Simulation summary

GGA-PBE predicts that PbZnSeTe (R3m) has a formation energy of -0.36 eV per atom.
PET-OMAD-S (machine-learned potential) gives Hf3Sb2S3 (P-62m) a formation energy of -1.03 eV per atom.
GGA-PBEsol predicts that TiTaC2 (P-6m2) has a formation energy of -0.58 eV per atom.
PBE+D3(BJ) predicts that NbW2MoS8 (P3m1) has a formation energy of -1.02 eV per atom.
PBE+D3(BJ) gives SnCdO2 (Cm) (100% unlike-species pairs, Cm ordering) a formation energy of -1.14 eV per atom.
GGA-PBE predicts that Fe3Si (Fm-3m) has a formation energy of -0.32 eV per atom. Experimentally, it has a formation enthalpy of -93.8 kJ/mol (298 K).
GGA-PBE predicts that BaCaV2O6 (P4/mmm) has a formation energy of -2.69 eV per atom.
GGA-PBEsol gives Ti3Ta3Al2C4 (P3m1) a formation energy of -0.78 eV per atom.
GGA-PBE gives AlGa3Sb3As (Cm) a formation energy of -0.22 eV per atom.
PBE+D3(BJ) gives In4Te2SeS (P3m1) a formation energy of -0.37 eV per atom.
GGA-PBEsol predicts that AgIn (R-3m) has a formation energy of 0.00 eV per atom.
r2SCAN+D3(BJ) predicts that LuS (F-43m) has a formation energy of -1.80 eV per atom. As measured, LuS (Fm-3m) has a formation enthalpy of -416.6 kJ/mol (powder, 298 K, Knudsen effusion mass spectrometry with Gibbs-Duhem integration).